Calculated properties

Crystal  Space group  System  Method  Remark  Result  measured
gallium nitride  P-6m2, No. 187  -  rev-vdW-DF2  -  frequency of the lowest Γ-point optical mode (negative values denote imaginary frequencies) -79.96 1/cm  -
ordered Hf0.5Zr0.5TaSi2  Pmm2, No. 25  -  PBEsol  -  mean density of states in a window of roughly ±0.2 eV centred on E_F 0.432 states/eV per atom  -
ordered Mg0.5Zn0.5O  P3m1, No. 156  -2.25% (0001) biaxial strain, out-of-plane dimension fixed  GW (G0W0 from PBEsol)  -  calculated energy band gap 3.8 eV  Mg0.5Zn0.5O (alloy, P63mc): band gap = 4.5 eV (film)
Rb4PCl  P-6m2, No. 187  -  revPBE  -  mean density of states in a window of roughly ±0.2 eV centred on E_F 0.073 states/eV per atom  -
TaRuZn2  Fm-3m  -  PBEsol  doubtful: the cell is unstable against strain in DFT  second-order elastic constant C11 174.2 GPa; second-order elastic constant C12 220.4 GPa; second-order elastic constant C44 150.4 GPa  -
ordered Si2.75Ge0.25N4  P1, No. 1  +2% strain applied along the [001] axis  GLLB-SC  -  calculated minimum vertical band gap 6.703 eV  -
CdGePSb  R3m, No. 160  -  PET-OMAD-S (machine-learned potential)  -  second-order elastic constant C11 38.37 GPa; second-order elastic constant C12 71.48 GPa; second-order elastic constant C13 36.94 GPa; second-order elastic constant C33 91.00 GPa; second-order elastic constant C44 19.11 GPa  -
Ga2AlAs2Sb  P3m1  -  r2SCAN  doubtful: the gap is so narrow that the bands may be inverted  harmonic average of the effective mass of holes over crystal directions 0.119 m_0  -